BiSbSrZn (I4/mmm, tetragonal) was studied in r²SCAN, where its bulk modulus equals 40 GPa. Ca<sub>3</sub>Ge<sub>2</sub>O<sub>14</sub>Sc<sub>3</sub>Ta (P321, trigonal) was studied in TM, where its electron band mass equals 0.50 m_e. Within PET-OMat-S (machine-learned potential), Nb2TaW6 (C2/m) is found to have a volume of 16.8 Å3/atom. Within r²SCAN, Ni<sub>6</sub>SiV (P4/mmm, tetragonal) (-0.8% uniaxial deformation along [100]) is found to have a volume of 10.6 Å3/atom. ErRbS<sub>2</sub> (R-3m, rhombohedral) (+1% uniaxial deformation along [1-100]) was studied in PBEsol, where its volume equals 26.3 Å3/atom. In the lab, unstrained ErRbS2 (R-3m) shows a volume of 26.67 Å³/atom (293 K, diffraction). Br<sub>3</sub>RbV (P6<sub>3</sub>/mmc, hexagonal) (uniaxial ε_[1-100] = +1.5%, ε<sub>⊥</sub> = 0) was studied in LDA, where its magnetization M equals 0.60 Bohr magnetons per atom. Within PBEsol, Br<sub>4</sub>Cs<sub>2</sub>H<sub>2</sub>S (I4/mmm, tetragonal) is found to have an electron band mass of 0.53 m_e. Au<sub>2</sub>CaS<sub>4</sub>Si (I222, orthorhombic) was studied in HSE06, where its theoretical electronic band gap equals 2.33 eV.